Calculated properties

Formula, Symmetry, Case, lab value, Method, Remark, Result
C14 Laves phase Co2Ta, -, "zinc-for-cobalt substitution (site 1 of 2), sublattice concentration 1/24", -, r2SCAN meta-GGA, -, substitution energy 0.17 eV
γ-InSe, #160, -, "band gap = 1.26 eV (300 K, Photoluminescence)", HSE06 hybrid DFT, -, theoretical widest gap near the Fermi level 1.152 eV; theoretical gap between filled and empty levels 1.152 eV
monoclinic InSnS2Br, #11, "nanosheet, 2L", -, HSE06 hybrid DFT, -, ionization energy 6.66 eV
Ga2Nb2Ti, -, "slab cut parallel to the (100) plane, film thickness ~14 Å, plane indexed on the ordered lattice, Ge replacing the outermost Ga atoms", -, HSE06 hybrid DFT, -, density of states within about 0.2 eV of the Fermi level 0.427 states/eV per atom; spin polarisation near the Fermi level -1.14 %; largest spin moment on one atom 0.785 μB
tetragonal HfSc2Ge2(100) slab, #127, thickness t = 14.2 Å, -, DFT (PBEsol), -, work function 3.60 eV
trigonal WTa4C2N3, #156, "niobium-for-tantalum substitution (site 2 of 4), sublattice concentration 1/16", -, PBEsol+DMFT, -, largest lasting moment of a d shell in the paramagnet 0.000 μB; largest instantaneous moment of a d shell 1.619 μB
orthorhombic AlLa3Mg(001) slab, #63, thickness t = 10.9 Å, -, TM, -, density of states within about 0.2 eV of the Fermi level 1.058 states/eV per atom
rhombohedral CoVSi(11-20) slab, #166, thickness t = 7.5 Å, -, r2SCAN+rVV10, doubtful: it includes the strain energy of another functional's geometry, surface energy 2.22 J/m2
cubic Ga3Mg, #221, -, -, HSE12s, doubtful, density of states within about 0.4 eV of the Fermi level 0.343 states/eV per atom
Mg3MoN4, C2/m, "(100) surface, 9.0 Å film", -, HISS, -, electron affinity 1.90 eV
HfNi5, F-43m, -, -, HSE06 hybrid DFT, -, density of states within about 0.4 eV of the Fermi level 0.338 states/eV per atom; spin polarisation near the Fermi level -21.30 %; largest spin moment on one atom 0.975 μB
monoclinic NbTaO5, #8, -, -, DFT (PBEsol), -, formation energy -2.71 eV/atom